Simulation summary

ReB (Cmcm, No. 63) by r2SCAN+rVV10 → volume 10.1 Å³ per atom
rock-salt scandium antimonide (Fm-3m, No. 225) by LAK → volume 26.4 Å³ per atom [experimental value: volume 25.05 Å³/atom (diffraction)]
Na6PBi (P-6m2, No. 187) by SevenNet-0 (machine-learned potential) → volume 27.9 Å³ per atom
Nb2S5 (Pmm2, No. 25) by MACE-MPA-0 (machine-learned potential) → volume 22.9 Å³ per atom
TaWMo2Se8 (Pmm2), +1% biaxial strain in the (010) plane by GFN1-xTB (tight binding) → volume 19.4 Å³ per atom
GeSc2Se2Te2 (I-4m2, No. 119) by SevenNet-l3i5 (machine-learned potential) → volume 26.7 Å³ per atom
Cs2TiF6 (P-3m1), +1.2% uniaxial strain along [1-100] by r2SCAN meta-GGA → volume 18.4 Å³ per atom [experimental value: unstrained Cs2TiF6 (P-3m1): volume 18.59 Å³/atom (295 K, diffraction)]
RbLiFBr (R3m, No. 160) by r2SCAN+D4 → volume 22.3 Å³ per atom
ZrPbS (P4/nmm), at 0.5 GPa by DFT (PBE) → volume 22.5 Å³ per atom
rutile titanium dioxide, +2.4% biaxial strain in the (001) plane by DFT-LDA → volume 10.4 Å³ per atom [experimental value: unstrained TiO2 (P42/mnm): volume 10.38 Å³/atom (diffraction)]
GaSc5N6 (Amm2, No. 38), -1% biaxial strain in the (001) plane by DFT (PBEsol) → volume 12.7 Å³ per atom
Al2NP (R3m, No. 160) by PET-MAD-S 1.6 (machine-learned potential) → volume 14.9 Å³ per atom
SrCa (P4/mmm, No. 123) by r2SCAN meta-GGA → volume 49.8 Å³ per atom
brannerite-type cadmium metavanadate (C2/m, No. 12) by AM05 → volume 11.8 Å³ per atom [experimental value: volume 12.01 Å³/atom (diffraction)]
spinel Lu2CdSe4, +0.5% biaxial strain in the (110) plane by PET-OMat-S (machine-learned potential) → volume 28.3 Å³ per atom
PbCdSe2 (R-3m, No. 166) by DFT (PBE) → volume 26.7 Å³ per atom
strontium titanate (SrTiO3) (Imma, No. 74), -1.6% biaxial strain in the (001) plane by DFT (PBE) → volume 12.0 Å³ per atom [experimental value: unstrained SrTiO3 (Pm-3m): volume 11.91 Å³/atom (diffraction)]
ScGaN2 (P3m1, No. 156) by DFT (PBE) → volume 13.2 Å³ per atom
TaSi3C4 (Pm, No. 6), at 3 GPa by GFN1-xTB (tight binding) → volume 11.9 Å³ per atom
In3GaTe2Se2 (F222, No. 22), +1% uniaxial strain along [001] by r2SCAN meta-GGA → volume 30.2 Å³ per atom
Ti2CoSi (F-43m) by DFT (PBE) → volume 13.6 Å³ per atom
Ta2Nb3N5 (C2/m), at 16 GPa by DFT (PBEsol) → volume 10.1 Å³ per atom
KRbCr2O3 (R-3m), at 3 GPa by r2SCAN meta-GGA → volume 20.3 Å³ per atom
platinum silicide (PtSi) (P213, No. 198) by PET-MAD-S 1.6 (machine-learned potential) → volume 14.9 Å³ per atom [experimental value: PtSi (Pnma): volume 14.95 Å³/atom (diffraction)]